First-principles data

Calculations on yttrium gallium telluride (YGaTe3) (space group Cmc21, No. 36) with r²SCAN+D3(BJ)-ATM yield a volume of 34 Å³ per atom.
Calculations on indium chromium oxide (InCrO2) (space group R-3m, No. 166) with MACE-MPA-0 (machine-learned potential) yield a volume of 13 Å³ per atom.
Calculations on AgCu8 (space group I4/mmm) with r2SCAN yield a volume of 12 Å³ per atom.
With r2SCAN, we obtain for Hf2 O8 Si1 Ti1 (space group I-4m2, No. 119) (at 6 GPa) a volume of 11 Å³ per atom.
Calculations on Mg4PdAg (space group P4/mmm) with LDA yield a volume of 18 Å³ per atom.
With PET-MAD-S 1.6 (machine-learned potential), we obtain for beta-TaNO (space group P21/c, No. 14) (+2% biaxial strain in the (001) plane) a volume of 11 Å³ per atom. Experiment gives unstrained TaNO (P21/c) a volume of 10.66 Å³/atom (diffraction).
Calculations on F1 H1 K1 (space group C2/m, No. 12) with SCAN+rVV10 yield a volume of 17 Å³ per atom.
Calculations on ZrNbV4 (space group F-43m) with WC yield a volume of 15 Å³ per atom.
Calculations on Ca1 Ni4 O4 S4 (space group C2/m, No. 12) with PBEsol yield a volume of 13 Å³ per atom.
Calculations on intermetallic ScYInGa (space group P4mm, No. 99) with MACE-MPA-0 (machine-learned potential) yield a volume of 23 Å³ per atom.
With MS-B86bl, we obtain for niobium sulfide (NbS) (space group P-6m2, No. 187) (-2% biaxial strain in the (10-10) plane) a volume of 15 Å³ per atom. As measured, unstrained NbS (P-6m2) has a volume of 15.55 Å³/atom (diffraction).
Calculations on Al5 As2 P2 Sb1 (space group R3m, No. 160) with HSE06 yield a volume of 23 Å³ per atom.
With PBEsol, we obtain for InO (space group I4/mmm) a volume of 18 Å³ per atom.
Calculations on AgSnGaF6 (space group P312) with PBEsol yield a volume of 15 Å³ per atom.
Calculations on Cl1 O3 Sc1 Sr2 (space group P4/nmm, No. 129) with SevenNet-l3i5+D3(BJ) (machine-learned potential) yield a volume of 17 Å³ per atom.
Calculations on Hg4 S3 Se3 Zn2 (space group P1, No. 1) with r2SCAN yield a volume of 25 Å³ per atom.